Calculated properties

orthorhombic NbRuCoAg [Pmmm, No. 47] was studied in MS1, where its DOS near EF (about ±0.4 eV) equals 0.521 states/eV per atom, its spin polarization ratio near the Fermi energy equals -1.56 % and its largest on-site spin moment equals 1.477 μ_B. Within HSE06, a substitutional arsenic impurity at the nitrogen site (As_N) (next to 2 Mg and 4 Zr) in tetragonal MgZr3N4 [I4/mmm, No. 139] (1 out of 20) is found to have a substitution energy of 4.32 eV. Within LDA, the (10-10) hexagonal NiWP2 surface [P63/mmc, No. 194] (d_slab = 14.4 Å) is found to have a DOS near EF (about ±0.2 eV) of 0.441 states/eV per atom. Within PBEsol, the (001) cubic CoSe2 surface [Fd-3m, No. 227] (d_slab = 11.9 Å) is found to have a DOS near EF (about ±0.2 eV) of 0.700 states/eV per atom. Within LDA, the (001) monoclinic CsAuSe2S surface [C2/c, No. 15] (d_slab = 7.0 Å) is found to have a CBM depth below vacuum of 3.44 eV. Within HSE06, the (11-20) trigonal PtB surface [P-3m1, No. 164] (d_slab = 9.2 Å) (remark: doubtful: it includes the strain energy of another functional's geometry) is found to have a surface energy σ of 1.99 J m⁻². the (11-20) rhombohedral ordered Ga0.75Al0.25N surface [R3m, No. 160] (d_slab = 7.9 Å) was studied in r²SCAN+D4, where its calculated bandgap equals 2.11 eV. Experimentally, Ga0.75Al0.25N (alloy) has an optical gap of 4.2 eV (film, nanostructure, 10 K, approximate absorption edge, waveguide layer in GaN quantum dot heterostructure, photoluminescence excitation). A neutral Sr vacancy in Cs2SrCdCl6 [Fm-3m] (40-atom cell, from the pure elements) was studied in HSE06 (remark: doubtful: it includes the strain energy of another functional's geometry), where its E_form equals 10.72 eV. Within HISS, the (100) tetragonal HfTaNb surface [I4mm, No. 107] (d_slab = 6.7 Å) is found to have a workfunction of 3.36 eV. Within HSE06, triclinic SiO2 [P1, No. 1] is found to have a calculated maximum gap around the Fermi energy of 7.517 eV and a calculated HOMO-LUMO gap of 7.517 eV. When SiO2 (phase not stated) is measured, the band gap is 9.0 eV (indirect). The (001) surface of PtPd8 [I4/mmm] (5.8 Å film) was studied in EAM (force field), where its surface energy σ equals 1.70 J m⁻². Within r²SCAN, monoclinic ordered Hf0.25Zr0.75IrNi [Cm, No. 8] is found to have a DOS near EF (about ±0.4 eV) of 0.712 states/eV per atom and an alloy formation enthalpy from the Cmcm parent compounds HfIrNi and ZrIrNi of 0.418 meV/atom. Within r²SCAN, ThCr2Si2-type BaRu2As2 [I4/mmm] is found to have a unit-cell parameter a of 4.165 Å and a c-axis length of 12.40 Å. As measured, it has a = 4.152, c = 12.25 Å (ThCr2Si2-type tetragonal, 300 K, powder XRD). Within WC, a neutral aluminum vacancy defect (Vac_Al) (site 4 of 4) in monoclinic ordered Sc0.5Al0.5N [Pm, No. 6] (32-site supercell) is found to have a total spin magnetic moment of the cell of 2.959 μ_B and a largest on-site spin moment of 0.699 μ_B. Within r²SCAN, a neutral iron vacancy defect (Vac_Fe) in tetragonal YFePd6 [P4/mmm, No. 123] (32-atom supercell, referenced to the pure elements) is found to have an E_form of 1.76 eV. Within OFR2, the (001) trirutile ZnTa2O6 surface (d_slab = 4.6 Å) is found to have a CBM depth below vacuum of 6.88 eV.